Formula & Space group & Case & Theory & Remark & E$_{form}$ [eV/atom] & experiment \\
\hline
Co4AgPd3 & R-3m & - & PBEsol & - & 0.21 & - \\
chromium thiophosphate & #12 & - & rev-vdW-DF2 & - & -0.53 & - \\
CaF2-type cobalt disilicide & - & - & LDA & doubtful: it includes the strain energy of another functional's geometry & -0.51 & formation enthalpy = -0.356 eV/atom (298 K) \\
GeSb2Se2Te2 & R3m & sheet, 1 layer & LDA & doubtful: it includes the strain energy of another functional's geometry & -0.06 & - \\
CoSnCl$_6$ & #146 & - & LDA & doubtful: it includes the strain energy of another functional's geometry & -0.99 & - \\
Cd$_2$H$_3$F & #224 & - & PET-MAD-S 1.6 (machine-learned potential) & - & -0.20 & - \\
GaAl$_4$N$_5$ & #12 & - & LDA & doubtful: it includes the strain energy of another functional's geometry & -1.32 & - \\
YVAs$_4$ & #31 & - & LDA & - & -0.60 & - \\
Ga$_2$TeSe & #160 & - & revPBE+D3(BJ) & - & -0.40 & - \\
Ca$_3$H$_2$I$_4$ & #139 & - & MACE-MPA-0+D3(BJ) (machine-learned potential) & - & -1.29 & - \\
ScYN$_2$ & #5 & - & r²SCAN & - & -2.02 & - \\
NaAlGe & #129 & - & PBEsol & - & -0.19 & - \\
CsErSe₄ & P4/nbm & - & r²SCAN & not the ground state; doubtful: it includes the strain energy of another functional's geometry & -1.34 & - \\
Ge$_2$N$_2$O & #36 & - & PBE+D3(BJ) & doubtful: it includes the strain energy of another functional's geometry & -0.53 & - \\
CsCl-type CoGa & - & - & PBE & - & -0.25 & formation enthalpy = -71 kJ/mol (B2) \\
GeSi$_5$ & #44 & - & MACE-MPA-0 (machine-learned potential) & - & 0.01 & - \\
SrZrO$_2$ & #160 & - & WC & doubtful: it includes the strain energy of another functional's geometry & -2.48 & - \\
TiNb$_2$N$_3$ & #63 & - & r²SCAN+SOC & doubtful: it includes the strain energy of another functional's geometry & -1.47 & - \\
SSb₄SeTe₄ & Pm & - & SevenNet-l3i5+D3(BJ) (machine-learned potential) & - & -0.18 & - \\
CdZnO2 & P3m1 & - & r²SCAN & - & -1.37 & - \\
Li$_2$Ga & #63 & - & PBEsol+D3(BJ) & - & -0.35 & formation enthalpy = -73.8 kJ/mol (by direct reaction calorimetry) \\
In$_6$Se$_5$S & #8 & - & r²SCAN & doubtful: it includes the strain energy of another functional's geometry & -0.68 & - \\
Rh2S3 & R-3c & - & LAK & doubtful: it includes the strain energy of another functional's geometry & -0.66 & Rh2S3 (Pbcn): formation enthalpy = -262.8 kJ/mol (298 K) \\
WZ indium arsenide & - & - & PET-OMAD-S+D3(BJ) (machine-learned potential) & - & -0.12 & InAs (F-43m): formation enthalpy = -58.6 kJ/mol (298 K) \\
L12 cerium trialuminide & - & - & PBEsol+D3(BJ) & doubtful: it includes the strain energy of another functional's geometry & -0.29 & - \\
YGaAlN$_3$ & #9 & - & PBE & - & -1.07 & - \\
HfSeTe & #156 & two-dimensional (2D) nanosheet, 1 layer & PBE+D3(BJ) & - & -0.95 & - \\
Zn2SeTe & P2 & - & PBEsol & - & -0.38 & - \\
Mg$_2$SSe & #166 & - & PBEsol & - & -1.37 & - \\
ZnNi$_2$O$_4$ spinel & - & - & PBEsol & - & -1.04 & - \\
marcasite iron ditelluride & - & - & PBE & doubtful: it includes the strain energy of another functional's geometry & -0.18 & formation enthalpy = -17.2 kcal/mol (298 K) \\
CuGaSSe & #9 & - & PBEsol & - & -0.53 & - \\